formula & symmetry & system & lab value & method & remark & result \\
\hline
Mg$_3$Pd$_2$AuGa$_3$ & #189 & In on the Mg site, 1 of 9 replaced & - & DFT-r2SCAN & doubtful & electronic density of states near the Fermi level (within about 0.4 eV) 0.272 states/eV per atom \\
Nb$_5$Se$_4$ & #87 & Ni on the Nb site (7-fold site), 1 of 15 replaced & - & DFT-HSE06 & - & electronic density of states near the Fermi level (within about 0.4 eV) 0.355 states/eV per atom \\
ordered In$_{0.25}$Ga$_{0.75}$Se$_{0.75}$S$_{0.25}$ & #160 & neutral missing Ga atom (next to 1 Ga and 3 Se), 32-atom cell, chemical potentials of the pure elements & - & HSE06+D3(BJ) & doubtful: it includes the strain energy of another functional's geometry & formation enthalpy 3.57 eV \\
ScZr$_2$Zn$_5$ & #139 & (100) face, t$_{film}$ = 11.1 Å & - & HISS & - & electronic density of states near the Fermi level (within about 0.2 eV) 0.522 states/eV per atom \\
SrAg$_2$GeS$_4$ & #23 & - & - & DFT-PBEsol & - & volume 21.7 Å^3/atom \\
Pt4Cu & R-3m & (10-11) surface, 4.7 Å film & - & DFT-PBEsol & doubtful: the cells may differ in a second way, such as a distortion that only some of them made, so their differences needn't come from the stated change & work function Φ 5.79 eV \\
Cu$_2$GeO$_3$ & #9 & Si on the Ge site, 25% Si doping & - & mBJ & - & calculated largest gap near E$_F$ 0.632 eV; calculated gap between the highest occupied and lowest unoccupied levels 0.632 eV \\
LaPtAuAl5 & Imm2 & - & - & PET-OMat-S (machine-learned potential) & without LO-TO splitting & highest Γ-point phonon frequency 427 cm-1 \\
La3IrSn3Ge2 & P-62m & (10-10) surface, 19.8 Å film & - & BLYP & doubtful: the cells may differ in a second way, such as a distortion that only some of them made, so their differences needn't come from the stated change & work function Φ 2.04 eV \\
Sc$_6$BiO$_{12}$ & #148 & - & - & MACE-MPA-0 (machine-learned potential) & - & frequency of the lowest Γ-point optical mode (negative values denote imaginary frequencies) 124.3 cm-1 \\
monoclinic AlNbO$_4$ & #12 & (110) face, t$_{film}$ = 10.7 Å & - & DFT-HSE06 & - & calculated direct band gap 5.138 eV \\
Hf$_6$CN$_5$ & #10 & neutral missing N atom (site 1 of 3), 24-atom cell, chemical potentials of the pure elements & - & MACE-MPA-0 (machine-learned potential) & - & formation enthalpy 3.53 eV \\
Ta$_3$S$_4$ & #176 & - & - & DFT-PBEsol & - & electronic density of states near the Fermi level (within about 0.4 eV) 0.362 states/eV per atom \\
TiMoS$_2$Se$_2$ & #6 & - & - & r2SCAN+rVV10 & - & a-axis length 5.737 Å; lattice constant b 3.315 Å; c lattice constant 12.65 Å; β (conventional cell) 90.66 deg \\
CsBH4 & - & (001) film, about 14 Å thick (on the ordered crystal's own axes), with Br for the outermost H & - & HISS & doubtful: this k-mesh is coarse for a metal & work function Φ 2.61 eV \\
ZnSbI & #63 & - & - & HSE12+SOC & - & calculated direct band gap 1.383 eV; reciprocal of the direction-averaged inverse hole effective mass 0.289 m0 \\
Mg$_2$Nb$_{16}$C$_9$ & #12 & closely spaced dopants & - & PET-MAD-S 1.6 (machine-learned potential) & - & defect–defect interaction energy (negative if attractive) 0.132 eV \\
In$_4$AsNSb$_2$ & #6 & - & - & DFT-PBEsol & - & polycrystalline P-wave velocity 3.699 km/s; S-wave velocity of the polycrystalline material 1.838 km/s; θ$_D$ from the mean sound velocity 204.2 K \\
Ge$_5$Si$_2$C & #35 & N on the C site, 1 of 4 replaced & - & DFT-HSE06 & doubtful: it includes the strain energy of another functional's geometry & ΔE$_{sub}$ 0.24 eV \\
BaSrMgAs$_2$ & #36 & - & - & MS1 & - & effective mass of electrons 0.36 m0 \\
TiPdP & #62 & (001) face, t$_{film}$ = 3.6 Å & - & DFT-HSE06 & - & electronic density of states near the Fermi level (within about 0.2 eV) 0.469 states/eV per atom \\
V$_2$O$_5$ & #2 & - & V2O5 (Pmmn): optical gap 2.31 eV (powder, diffuse reflectance) & DFT-PBEsol & doubtful: it relaxed to a cell whose proportions differ from the given one's by over 8% & calculated band gap E$_g$ 1.61 eV \\
WCo5Al4 & P4/mmm & - & - & PET-OMat-S (machine-learned potential) & - & elastic stiffness constant C$_{44}$ 151.8 GPa; ν$_{VRH}$ 0.257; polycrystalline P-wave velocity 6.465 km/s; S-wave velocity of the polycrystalline material 3.697 km/s; θ$_D$ from the mean sound velocity 535.9 K \\
cubic spinel ZnGa$_2$O$_4$ & - & Se on the Zn site, 12.5% Se doping & - & DFT-HSE06 & - & a-axis length 8.385 Å; average distance from the dopant site to its 4 nearest neighbors 2.179 Å; per-atom volume change ΔV/V$_0$ 1.759 % \\